First-principles data

anatase titanium dioxide, +1.5% uniaxial strain along [110] by DFT-r2SCAN (remark: without LO-TO splitting) => top zone-centre optical mode 633 cm^-1; vs observed: unstrained TiO2 (anatase, I41/amd): highest zone-centre phonon 639 cm⁻¹ (powder, Raman)
TaTiW₄Mo₂ (P4̄m2) by PET-MAD-S 1.6 (machine-learned potential) (remark: without LO-TO splitting) => top zone-centre optical mode 261 cm^-1
Al₂Tl₂SSe₃ (P3m1), -1% biaxial strain in the (0001) plane by PET-OMat-S (machine-learned potential) (remark: without LO-TO splitting) => top zone-centre optical mode 380 cm^-1
Ba2LaRuO6 (R-3), +2% uniaxial strain along [11-20] by DFT-PBEsol (remark: not the ground state; without LO-TO splitting) => top zone-centre optical mode 722 cm^-1
BaPdSbO₆ (P312) by DFT-r2SCAN (remark: without LO-TO splitting) => top zone-centre optical mode 643 cm^-1
MoFe₃Si₂ (P4/mmm), +1.6% uniaxial strain along [001], other dimensions held by DFT-HSE06 (remark: without LO-TO splitting) => top zone-centre optical mode 461 cm^-1
YNi₃Cu₂ (P6/mmm), -0.75% biaxial strain in the (0001) plane by MACE-MPA-0 (machine-learned potential) (remark: without LO-TO splitting) => top zone-centre optical mode 277 cm^-1
Cr₂AlB (P6₃/mmc), -0.8% uniaxial strain along [11-20] by DFT-HSE06 (remark: without LO-TO splitting) => top zone-centre optical mode 754 cm^-1
Ca₄AgAs (P2/m) by r2SCAN+D3(BJ) (remark: without LO-TO splitting) => top zone-centre optical mode 200 cm^-1
Hg2CdZnTe4 (I-4) by DFT (LDA) (remark: without LO-TO splitting) => top zone-centre optical mode 184 cm^-1
Al₄BN₅ (R3m) by SevenNet-0 (machine-learned potential) (remark: without LO-TO splitting) => top zone-centre optical mode 1086 cm^-1
tetragonal SiS2 (I-42d), +3.38% shear strain between [110] and [001] by DFT-r2SCAN (remark: without LO-TO splitting) => top zone-centre optical mode 547 cm^-1; vs observed: unstrained SiS2 (bulk chain structure of edge-sharing tetrahedra, Ibam): highest zone-centre phonon 630 cm⁻¹ (Raman)